Calculated properties

## theta-CuGa2, (001) surface, slab thickness = 17.3 Å
rSCAN results
workfunction: 4.90 eV

## marcasite-type copper diselenide, (010) surface, slab thickness = 15.3 Å
DFT (PBE) results
workfunction: 4.92 eV

## Co3Pd [Imm2], (100) surface, slab thickness = 5.1 Å
DFT (PBEsol) results
workfunction: 4.54 eV

## BiSbSe3, I_Se center (next to 3 Sb) in a sheet, 1/21 substitution
DFT (PBEsol) results
remark: doubtful
workfunction: 4.28 eV

## technetium [Fm-3m], (001) surface, slab thickness = 11.6 Å
DFT (PBE) results
workfunction: 4.52 eV
experiment: Tc (P63/mmc): work function 4.88 eV (polycrystal)

## alpha-molybdenum digermanide, (100) surface, slab thickness = 12.6 Å
optB86b-vdW results
workfunction: 4.92 eV

## TiMo, thin (010)-oriented layer, ~12 Å thick ({110} of the parent cubic lattice), outermost Ti replaced by Ta
DFT (PBE) results
workfunction: 4.75 eV

## WC-type niobium mononitride [P-6m2], (11-20) surface, slab thickness = 4.4 Å
DFT (PBE) results
workfunction: 3.80 eV
experiment: NbN (phase not stated): work function 3.92 eV

## Mo2CSi [Pmn21], (100) surface, slab thickness = 6.0 Å
DFT (PBEsol) results
workfunction: 4.46 eV

## NiIrSi2 [Pmn21], (100) surface, slab thickness = 5.2 Å
r2SCAN meta-GGA results
workfunction: 4.89 eV

## magnesium metal [R-3m], (0001) surface, slab thickness = 20.8 Å
DFT (PBEsol) results
workfunction: 3.72 eV
experiment: Mg (hcp, P63/mmc): work function 3.84 eV ((0001) face)

## ZrTiSi2 [Pmn21], (100) surface, slab thickness = 7.5 Å
DFT-LDA results
workfunction: 3.99 eV

## MnP-type palladium monosilicide [Pnma], (010) surface, slab thickness = 6.9 Å
DFT (PBE) results
workfunction: 4.60 eV

## NbW2Si6 [C2/m], (110) surface, slab thickness = 8.6 Å
rSCAN results
workfunction: 4.84 eV

## TiGeSi [Fdd2], (010) surface, slab thickness = 10.8 Å
DFT-LDA results
workfunction: 4.19 eV

## TiNbB2 [Amm2], (010) surface, 4.9 Å film
DFT-LDA results
workfunction: 3.77 eV

## TaNbW2S8, sheet
DFT (PBEsol) results
workfunction: 5.97 eV

## B20 RuGe [P213], (001) surface, slab thickness = 7.2 Å
DFT (PBE) results
workfunction: 4.70 eV

## K2NiF4-type Ba2RuO4 [I4/mmm], (001) surface, 13.3 Å film
DFT-LDA results
workfunction: 2.32 eV

## Pd2SiGe [Pmc21], (010) surface, slab thickness = 18.5 Å
r2SCAN meta-GGA results
workfunction: 4.30 eV

## TiIrO4 [Cmmm], (010) surface, slab thickness = 13.0 Å
DFT (PBE) results
workfunction: 5.96 eV

## Pd2InAs [Pmn21], (100) surface, slab thickness = 7.1 Å
WC results
workfunction: 4.61 eV

## tantalum mononitride [P63/mmc], (10-10) surface, slab thickness = 10.0 Å
DFT (PBEsol) results
workfunction: 4.38 eV
experiment: TaN (phase not stated): work function 4.3 eV (film, approximate, gate metal)

## Sc2Nb2AuAg [Cm], (010) surface, 6.1 Å film
DFT (PBE) results
workfunction: 3.64 eV